First-principles data

Ba$_{3}$CaSb$_{2}$O (P4/mmm) by DFT (PBE) => volume 42.6 Å³ per atom
HfTiVN3 (P3m1), -1.6% biaxial strain in the (10-10) plane by DFT (r2SCAN) => volume 9.8 Å³ per atom
NbMo (Cmmm) by PET-OMat-S (machine-learned potential) => volume 16.9 Å³ per atom
rock-salt InN by PET-MAD-S 1.6 (machine-learned potential) => volume 12.6 Å³ per atom; vs observed: InN (P63mc): volume = 15.39 Å³/atom (diffraction)
LaYCr$_{2}$O$_{6}$ (R3), at 7.5 GPa by DFT (PBE) => volume 11.1 Å³ per atom
Al$_{2}$B$_{3}$N$_{5}$ (R3m) by PET-OMAD-S (machine-learned potential) => volume 7.7 Å³ per atom
LaPdAl$_{3}$ (I4mm) by DFT (r2SCAN) => volume 20.4 Å³ per atom
CoNiSi$_{4}$ (R$\bar{3}$m) by MACE-MPA-0 (machine-learned potential) => volume 13.2 Å³ per atom
InAl2F9 (P4/mmm), at 1.5 GPa by MACE-MPA-0 (machine-learned potential) => volume 14.3 Å³ per atom
Cd3Cu3P4 (P-42m), at 4 GPa by DFT-LDA => volume 17.4 Å³ per atom
ordered Sn$_{0.25}$Ge$_{0.75}$ (P6$_{3}$mc), +1.5% uniaxial strain along [0001] by DFT (r2SCAN) => volume 26.1 Å³ per atom
Sr2ZrTiO6 (I4/m) by DFT (PBEsol) => volume 12.8 Å³ per atom
cubic TaC by DFT (PBEsol) => volume 10.9 Å³ per atom; vs observed: volume = 11.04 Å³/atom (diffraction)
ordered Mg$_{0.5}$Zn$_{0.5}$O (P3m1), +2% biaxial strain in the (0001) plane by DFT-LDA => volume 11.8 Å³ per atom
MnAs (P6$_{3}$/mmc) by PET-OMat-S (machine-learned potential) => volume 15.8 Å³ per atom; vs observed: MnAs (Pnma): volume = 16.73 Å³/atom (diffraction)
hexagonal NiSe (P63/mmc), -1% biaxial strain in the (0001) plane by PET-OMat-S (machine-learned potential) => volume 15.3 Å³ per atom; vs observed: unstrained NiSe (P63/mmc): volume = 15.55 Å³/atom (diffraction)
ordered Cs$_{0.5}$Li$_{0.5}$TaO$_{3}$ (P4/mmm) by SevenNet-l3i5 (machine-learned potential) => volume 13.3 Å³ per atom
alpha-NaOH (Cmcm) by DFT (PBE) => volume 11.2 Å³ per atom; vs observed: NaOH (P21/m): volume = 10.98 Å³/atom (diffraction)
NiAs-type NiS by DFT (PBEsol) => volume 12.7 Å³ per atom; vs observed: volume = 13.71 Å³/atom (300 K, diffraction)
NaLaSn$_{2}$O$_{6}$ (P4/mmm) by DFT (PBE) => volume 13.6 Å³ per atom
TaPtS$_{4}$ (P2/m) by optB88-vdW => volume 20.3 Å³ per atom
Sn3Si2 (R3m) by DFT (PBE) => volume 29.6 Å³ per atom
PtNi$_{3}$Al$_{4}$ (P4/mmm), +2.4% biaxial strain in the (001) plane by MACE-MPA-0 (machine-learned potential) => volume 12.8 Å³ per atom
ordered Pb$_{2}$ZnSe$_{0.5}$Te$_{2.5}$ (Pm), -0.8% biaxial strain in the (010) plane by PET-MAD-S 1.6 (machine-learned potential) => volume 33.2 Å³ per atom
LiCuZr$_{4}$Sb$_{6}$ (I$\bar{4}$2m), -3% uniaxial strain along [110] by PET-OMat-S (machine-learned potential) => volume 22.4 Å³ per atom
MoN (P6$_{3}$/mmc), -0.8% biaxial strain in the (0001) plane by DFT (r2SCAN) => volume 9.9 Å³ per atom; vs observed: unstrained MoN (P63mc): volume = 10.01 Å³/atom (diffraction)
In$_{3}$AsSb$_{2}$ (Imm2), +2.25% biaxial strain in the (001) plane by PBE+rVV10L => volume 34.1 Å³ per atom
Cd4S3Se (P3m1), at 8 GPa by DFT-LDA => volume 22.7 Å³ per atom
Rb$_{2}$NiO$_{2}$ (I4/mmm) by MACE-MPA-0 (machine-learned potential) => volume 23.7 Å³ per atom; vs observed: volume = 22.82 Å³/atom (diffraction)
AuBeSb (P63mc) by PBEsol+D3(BJ) => volume 18.7 Å³ per atom
In$_{4}$PO$_{4}$I (C2/m), +2% uniaxial strain along [100] by DFT (PBEsol) => volume 19.0 Å³ per atom
SrPdO$_{2}$ (P4/mmm) by MACE-MPA-0 (machine-learned potential) => volume 14.7 Å³ per atom